Calculated properties

[HSE06] Mg4Mn2TiO8 (I4/mmm): E_form = -2.61 eV/atom
[r²SCAN] CoAuCl3 (R-3c): E_form = -0.57 eV/atom
[r²SCAN] fluorite-type mercury(II) fluoride: E_form = -1.61 eV/atom [expt.: formation enthalpy -405 kJ/mol (298 K)]
[r2SCAN+rVV10] Ra2PtUO6 (I4/m): E_form = -2.75 eV/atom
[r2SCAN+rVV10] YCF (C2/m): E_form = -2.25 eV/atom
[r²SCAN] Gd2Rh3Ir (R-3m): E_form = -0.76 eV/atom
[r²SCAN] PdGeSe (Pca21): E_form = -0.44 eV/atom
[r²SCAN] Ru2Be2Si (I4/mmm): E_form = -0.21 eV/atom
[PBE] ThO2 (thoria) (P4/nmm): E_form = -3.65 eV/atom [expt.: ThO2 (cubic, Fm-3m): formation enthalpy -292.6 kcal/mol]
[r2SCAN+rVV10] Lu2OsCl2 (R-3m), no spin: E_form = -1.33 eV/atom
[r2SCAN+rVV10] PdSeS (Cc): E_form = -0.30 eV/atom
[r²SCAN] CsBrCl (I4/mmm): E_form = -1.54 eV/atom
[r²SCAN] CaGa2 (P63/mmc): E_form = -0.60 eV/atom [expt.: formation enthalpy -116 kJ/mol (give or take 0.05, at 298 K, by liquid-gallium solution calorimetry)]
[PBE] Rb2PdAs2 (Cmcm): E_form = -0.51 eV/atom
[r²SCAN] CaPdIn (P-62m): E_form = -0.75 eV/atom
[PBE] KPO3 (potassium metaphosphate) (Pnma): E_form = -2.25 eV/atom [expt.: KPO3 (monoclinic, P21/c): formation enthalpy -1246 kJ/mol]